Simulation summary

According to QSGW, ordered Rb0.25K0.5Na0.25Cl [No. 10] has a calculated minimum direct band gap of 8.838 eV.

According to GGA-PBEsol, PdSr2H4 [No. 139] has a lowest ω_opt(Γ) (< 0 if imaginary) of 93.12 cm-1.

At the r2SCAN meta-GGA level, Cd2Ir3Zr2 [No. 166] ([1-100] axis strained uniaxially by -2.4%) shows a calculated band gap of 0.00 eV.

At the GGA-PBEsol level, AlAgSTe [No. 9] shows an electron effective mass m* of 0.15 m₀.

At the r2SCAN+D3(BJ) level, LaAuSn [P63mc] (remark: doubtful: the average over energy may be far from the value at the Fermi level itself, and can even change the other way) shows a density of states within about 0.2 eV of the Fermi energy of 0.221 states/eV per atom.

At the GGA-PBEsol level, GaZnSc2 [No. 123] shows a Debye temperature (elastic) of 384.7 K.

According to r2SCAN+rVV10, stannous oxide [No. 186] has a lowest ω_opt(Γ) (< 0 if imaginary) of 32.96 cm-1.

According to GGA-PBEsol, Y2VPO8 [I-4m2] has a long-wavelength index of refraction (isotropic average) of 1.959 and a birefringence Δn (ne − no) of 0.179.

According to PET-OMat-S (machine-learned potential), CsCl-type rhodium aluminide ([110] axis strained uniaxially by -1%) has a lowest ω_opt(Γ) (< 0 if imaginary) of 266.3 cm-1.

According to M11-L, ordered Cd0.25Hg0.25Zn0.5Te [No. 115] has a reciprocal of the direction-averaged inverse hole effective mass of 0.322 m₀.

According to PBEsol+DMFT, PtFe2 [No. 65] has a largest long-lived d-shell local moment in the paramagnetic state of 2.216 μ_B and a largest instantaneous d-shell magnetic moment of 2.604 μ_B.

According to r2SCAN meta-GGA, ZnSc2La [No. 123] has a c-axis resistivity–mean free path product of 18.57 10⁻¹⁶ Ω m².

According to TASK, TaNb2Se6H3 [Cm] (remark: doubtful) has an electron effective mass m* of 0.82 m₀.

According to HSE06 hybrid DFT, Ga2BN2As [No. 44] has an average volume per atom of 12.1 Å^3/atom.

At the optB88-vdW level, LaO2 [No. 141] shows an average volume per atom of 21.3 Å^3/atom.

At the optB86b-vdW level, D019 Ir3W shows an average volume per atom of 14.6 Å^3/atom. Measurements on it find a volume of 14.35 Å³/atom (diffraction).